CoSiTa (Pnma, No. 62) / r2SCAN / incompressibility 253 GPa
CoCl2·2H2O (Immm) / PBE / enthalpy of formation -0.89 eV/atom [experiment: CoCl2(H2O)2 (C2/m): formation enthalpy -220.6 kcal/mol (298.15 K)]
As3ClSe (P31m, No. 157) / HSE06 / theoretical E_g 1.33 eV
LuO3Pr (Cmcm, No. 63) / r2SCAN / V/N 14.1 Å3/atom
NNi3Zn (Pm-3m, No. 221) / r2SCAN / theoretical density 8.21 g/cm³ / formation energy ΔE_cp relative to the most competing phases -67 meV atom⁻¹ / E_coh 4.22 eV/atom / density of states at the Fermi level 0.48 per eV per atom
Ag3CoF6 (P21/c) / r²SCAN+U / enthalpy of formation -1.59 eV/atom
BeCl4Fe (Cmcm, No. 63) / r²SCAN+rVV10 / theoretical E_g^dir 1.13 eV
Cl8CrLi5 (Cmmm, No. 65) / r²SCAN+U / V/N 19.0 Å3/atom
BiCaCs (P4/nmm, No. 129) / PBE / V/N 46.4 Å3/atom
LiBF4 (I-42m) / r2SCAN / theoretical density 2.52 g/cm³ / formation energy ΔE_cp relative to the most competing phases 26 meV atom⁻¹ / E_coh 5.03 eV/atom [experiment: LiBF4 (P3121): density 1.967 g/cm³]
BiLiTe2 (R-3m, No. 166) / HSE06 with spin-orbit coupling / theoretical E_g 0.46 eV
sodium trioxovanadate(V) (Pnma, No. 62) / r2SCAN / V/N 14.6 Å3/atom [experiment: volume 13.85 Å³/atom (diffraction)]
rubidium niobate (R3m, No. 160) / r²SCANh / theoretical E_g^dir 4.73 eV / theoretical density 5.53 g/cm³ / formation energy ΔE_cp relative to the most competing phases 34 meV atom⁻¹
ClRhTe (P21/m, No. 11) / r²SCAN+rVV10 / theoretical density 6.33 g/cm³ / E_coh 3.92 eV/atom
FeMoO12S3 (R-3, No. 148) / r2SCAN / enthalpy of formation -1.52 eV/atom
CoKNaO3 (P21, No. 4) / r²SCAN+rVV10 / total magnetic moment per atom 0.00 μB per atom